Computed values

* mitrofanovite Pt3Te4 (space group #166), substitutional N on the Te site (N_{Te}) (site 2 of 2), site fraction 1/16: DFT-LDA (remark: doubtful: it includes the strain energy of another functional's geometry) ΔE_sub 3.15 eV
* Pb2STe, two-dimensional structure: DFT (r2SCAN) (remark: doubtful) IP 4.30 eV
* tetragonal NbPd3Zr4(110) (space group #123), 4.8 Å thick layer: hybrid DFT (HSE06) D(E) averaged from about 0.2 eV below to about 0.2 eV above EF 0.827 states/eV per atom
* tetragonal Al2CaTe4(100) (space group #97), 16.0 Å thick layer: hybrid DFT (HSE06) IP 6.14 eV
* tetragonal F7K3Si (space group #127), neutral F-site vacancy (V_{F}) (3-fold site), 44-atom host supercell: DFT (r2SCAN) total spin magnetic moment of the cell 1 μ_B, largest atomic spin magnetic moment 0.219 μ_B
* D022 VAl3 (space group I4/mmm), Sc substituting for V, 1 in 9: AM05 (remark: doubtful: it includes the strain energy of another functional's geometry) ΔE_sub 0.07 eV
* Ag3Cu2 (space group R-3m): EAM (force field) elastic tensor component C44 30.99 GPa, Poisson's ratio (Voigt–Reuss–Hill average) 0.366, aggregate compressional wave velocity VP 4.004 km s⁻¹, S-wave velocity of the polycrystalline material 1.838 km s⁻¹, Debye characteristic temperature from elastic data 248.1 K
* hexagonal vanadium diboride: MS-B86bl D(E) averaged from about 0.4 eV below to about 0.4 eV above EF 0.380 states/eV per atom
* stannite Cu2ZnGeSe4 (space group I-42m), Co substituting for Cu, 1 in 8: hybrid DFT (HSE06) (remark: doubtful: the moment doesn't fit the electron count, so bands are partly filled on this k-mesh) calculated max. energy gap near EF 0.695 eV, calculated E_LUMO − E_HOMO 0.000 eV, total spin magnetic moment of the cell 2.75 μ_B, largest atomic spin magnetic moment 2.496 μ_B; vs expt.: undoped Cu2ZnGeSe4 (I-4): band gap 1.38 eV (powder, diffuse reflectance)
* orthorhombic Fr2S2Te (space group #36): hybrid DFT (HSE06) mean atomic volume 39.8 Å3/atom
* monoclinic Br4CaRb2(001) (space group #12), 8.1 Å thick layer: r²SCAN+rVV10+SOC electron affinity 1.23 eV
* monoclinic BCo2HfRu (space group #10), substitutional Ir on the Ru site (Ir_{Ru}), site fraction 1/6: DFT (r2SCAN) length of lattice vector a 3.876 Å, b-axis lattice constant 3.876 Å, length of lattice vector c 4.050 Å, average distance from the dopant site to its 2 nearest neighbors 2.046 Å, change in cell volume per atom 0.161 %
* orthorhombic Ga4LuNi2Sc (space group #38): DFT (r2SCAN) D(E) averaged from about 0.4 eV below to about 0.4 eV above EF 0.375 states/eV per atom, arithmetic mean of the Voigt and Reuss shear moduli 67.48 GPa, polycrystalline Young's modulus (Hill) 169.3 GPa, excess enthalpy over a mechanical mixture of Cmcm ScNiGa2 and Cmcm LuNiGa2 2.783 meV atom⁻¹, Poisson's ratio (Voigt–Reuss–Hill average) 0.255, aggregate compressional wave velocity VP 5.028 km s⁻¹
* orthorhombic Ag3Cu2Sc (space group #44): PET-MAD-S 1.6 (machine-learned potential) formation energy -0.10 eV/atom
* monoclinic InS4Sc6 (space group #11): r²SCAN+D3(BJ) D(E) averaged from about 0.4 eV below to about 0.4 eV above EF 0.552 states/eV per atom
* monoclinic Cd6SSe4Te(100) (space group #5), 19.4 Å thick layer: hybrid DFT (HSE06) IP 6.17 eV
* hexagonal B6ScV2 (space group #191), substitutional Nb on the vanadium site (Nb_{V}), site fraction 1/12: r²SCAN+rVV10 D(E) averaged from about 0.4 eV below to about 0.4 eV above EF 0.304 states/eV per atom
* C14 Laves phase Cd2Yb(10-10), 5.1 Å thick layer: MACE-MPA-0 (machine-learned potential) surface energy 0.53 J/m^2
* HfPt2Au (space group P4/mmm), (110) surface, 12.2 Å film: hybrid DFT (HSE06) D(E) averaged from about 0.2 eV below to about 0.2 eV above EF 0.281 states/eV per atom
* tetragonal Zr2Si (dizirconium silicide) (space group #139), (100) face, 7.7 Å thick layer: hybrid DFT (HSE06) (remark: doubtful: it includes the strain energy of another functional's geometry) surface energy 1.99 J/m^2
* hexagonal C2InNb4Si (space group #187), neutral interstitial Nb (Nb_{i}), 32-atom host supercell: SG4 D(E) averaged from about 0.4 eV below to about 0.4 eV above EF 0.423 states/eV per atom
* rhombohedral Cs3SbTe3 (space group #160), substitutional Pb on the Sb site (Pb_{Sb}), site fraction 1/4: DFT-LDA (remark: doubtful: it includes the strain energy of another functional's geometry) ΔE_sub 0.53 eV
* HfZrC (space group P3m1), N substituting for C, 1 in 9: DFT (PBEsol) D(E) averaged from about 0.4 eV below to about 0.4 eV above EF 0.781 states/eV per atom
* monoclinic ReS5SeTa2 (space group #8), two-dimensional structure, thickness 1 layer: rev-vdW-DF2 D(E) averaged from about 0.2 eV below to about 0.2 eV above EF 0.437 states/eV per atom
* tetragonal BaBi2Zn2(100) (space group #139), 10.0 Å thick layer: hybrid DFT (HSE06) calculated energy gap 0.00 eV
* rhombohedral AlAs3In4N2(11-20) (space group #160), 3.9 Å thick layer: BLYP electron affinity 3.02 eV
* cubic AsCu3Se4 (space group #215), substitutional Br on the Se site (Br_{Se}), site fraction 1/16: r²SCAN+D3(BJ)-ATM D(E) averaged from about 0.4 eV below to about 0.4 eV above EF 0.439 states/eV per atom
* AtFPb, substitutional Sb on the Pb site (Sb_{Pb}) in a sheet, site fraction 1/8: DFT (PBEsol) total spin magnetic moment of the cell 1 μ_B, largest atomic spin magnetic moment 0.322 μ_B
* hexagonal B3Pd7 (space group #186), neutral interstitial B (B_{i}), 40-atom cell, Pd-rich growth conditions: DFT (PBEsol) defect formation energy 2.14 eV
* TiAuZnAl (space group P2/m): DFT (r2SCAN) mean atomic volume 15.6 Å3/atom
* hexagonal Fe3Sn: DFT (PBEsol) D(E) averaged from about 0.4 eV below to about 0.4 eV above EF 0.763 states/eV per atom, spin polarization ratio near the Fermi energy -24.54 %, largest atomic spin magnetic moment 2.239 μ_B; vs expt.: ordered moment 2.2 μB (for Fe, saturation magnetisation)
* monoclinic C2N3Ti8 (space group #12): DFT (PBEsol) D(E) averaged from about 0.4 eV below to about 0.4 eV above EF 0.502 states/eV per atom, arithmetic mean of the Voigt and Reuss shear moduli 114.1 GPa, polycrystalline Young's modulus (Hill) 285.9 GPa, Poisson's ratio (Voigt–Reuss–Hill average) 0.253, aggregate compressional wave velocity VP 8.355 km s⁻¹, S-wave velocity of the polycrystalline material 4.803 km s⁻¹